First-principles data

Mg$_5$Sc$_3$ (Cmmm, orthorhombic), Lu-on-Sc substitution (14-fold site), substitution level 1/12 | r2SCAN meta-GGA | density of states within about 0.4 eV of the Fermi level: 0.786 states/eV per atom
ordered Al$_{0.125}$In$_{0.125}$Ga$_{0.75}$Te$_{0.5}$Se$_{0.5}$ (P1, triclinic) | DFT-LDA (remark: doubtful: it includes the strain energy of another functional's geometry) | energy of formation: -0.38 eV per atom
SrMnNiAs2 (I-4m2) | r2SCAN meta-GGA | density of states within about 0.2 eV of the Fermi level: 0.453 states/eV per atom | spin polarisation near the Fermi level: 59.88 % | largest spin moment on one atom: 3.472 μB
SrPtO$_3$ (11$\bar{2}$0) (R$\bar{3}$, rhombohedral), thickness t = 11.1 Å | HSEsol+SOC (remark: doubtful: it includes the strain energy of another functional's geometry) | surface energy: 1.25 J/m²
AlVO$_4$ (Pnc2, orthorhombic), Br-on-O substitution (next to 2 Al and 1 V), substitution level 1/16 | HSE06 hybrid DFT | calculated widest gap near the Fermi level: 2.342 eV | calculated gap between filled and empty levels: 2.342 eV | net spin moment of the cell: 1 μB
Li2ZnGeS4 (Fmm2) | r2SCAN meta-GGA | lattice constant a: 7.454 Å | lattice constant b: 7.457 Å | lattice constant c: 11.32 Å | density: 2.958 g/cm³ | mean distance to the nearest neighbour: 2.285 Å | mean distance from Zn to its 4 nearest neighbours: 2.357 Å [lab value: Li2ZnGeS4 (α, orthorhombic): density = 2.922 g/cm³ (X-ray density)]
Mg$_4$LaY (F$\bar{4}$3m, cubic) | r2SCAN meta-GGA | lattice constant a: 8.669 Å
Ti$_2$InN (P6$_3$/mmc, hexagonal) | r2SCAN meta-GGA | lattice constant a: 3.070 Å | lattice constant c: 14.01 Å [lab value: a = 3.07, c = 13.97 Å (hexagonal)]
MoCr (110) (Pm$\bar{3}$m, cubic), thickness t = 8.4 Å | HSE06 hybrid DFT | density of states within about 0.2 eV of the Fermi level: 0.672 states/eV per atom
CoPd$_2$ (001) (I4/mmm, tetragonal), thickness t = 5.5 Å | DFT (PBEsol) | density of states within about 0.2 eV of the Fermi level: 1.125 states/eV per atom | spin polarisation near the Fermi level: -65.63 % | largest spin moment on one atom: 2.091 μB
Al$_4$Si (110) (I4/m, tetragonal), thickness t = 13.2 Å | DFT-LDA (remark: doubtful: it includes the strain energy of another functional's geometry) | surface energy: 1.14 J/m²
Hf$_2$TiNbSi$_8$ (Pm, monoclinic), Sc-on-Hf substitution (site 1 of 2), substitution level 1/4 | r²SCAN+SOC | density of states within about 0.4 eV of the Fermi level: 0.299 states/eV per atom
Hg$_4$BiS$_2$Cl$_5$ (P2$_1$, monoclinic), Zn-on-Hg substitution (site 2 of 4), substitution level 1/8 | HSE06 hybrid DFT | calculated widest gap near the Fermi level: 3.276 eV | calculated gap between filled and empty levels: 3.276 eV [lab value: undoped Hg4BiS2Cl5 (P21): band gap = 2.52 eV (powder, diffuse reflectance)]
RbCrSe2 (R3m) | SCAN+rVV10 | largest spin moment on one atom: 3.135 μB
MoNiP (Pnma), (010) surface, 10.9 Å film | PET-OMat-S (machine-learned potential) | surface energy: 2.08 J/m²
BaMo3Se3 (P63/m), (10-10) surface, 7.7 Å film | r²SCAN+D3(BJ)-ATM (remark: doubtful: it includes the strain energy of another functional's geometry) | surface energy: 0.52 J/m²